Calculated properties

* KIr2Sb2 in I4/mmm: r2SCAN+rVV10 rigidity modulus 29 GPa, elastic modulus 74 GPa
* SbSe2 in C2/m: PBEsol, with HSE06's band energies p-type Seebeck coefficient magnitude predicted by that model for 10¹⁸ carriers/cm³ 400 uV/K, HSE06 valence-band density-of-states mass 0.65 mₑ
* cubic sodium wolframate, gap: HSE06, wavelength: 589, thickness: 500: r2SCAN with independent particles and HSE06's gap, at long wavelengths long-wavelength refractive index (IPA) 1.793, static birefringence Δn (IPA) 0.000; vs measured: refractive index = 1.679 (powder, at 589 nm, grain immersion)
* BeAl2SiN4 in I-42m: Boltzmann equation in the hybrid HSE06 relative coherence contribution to the lattice thermal conductivity at 300 K (BTE, HSE06) 0.24 %, κph anisotropy ratio (max/min, 300 K, HSE06-BTE) 1.18, lattice thermal conductivity along the least conductive direction at 300 K (BTE, HSE06) 107.74 W/(m·K), HSE06 average phonon linewidth-to-frequency ratio at 300 K 0.2 %, average lattice thermal conductivity at 300 K from the Boltzmann transport equation (HSE06) 114.08 W/(m·K)
* LaYO2(O2) in Cm: DD-RSH-CAM with spin-orbit coupling calculated energy band gap 6.93 eV
* Heusler Rh2MnSn in Fm-3m: DFT-r2SCAN crystal density 10.31 g/cm3, energy above the convex hull of competing phases -82 meV/atom, cohesive energy per atom 4.94 eV atom⁻¹, electronic density of states at the Fermi level N(EF) 0.29 per eV per atom
* mercuric tungstate (010) in C2/c: DFT-r2SCAN surface energy per unit area 0.44 J/m2
* ScAl(BO3)2 in R-3: a fit to the RPA's screening (on r2SCAN's bands) reciprocal screening length 1.51 Å⁻¹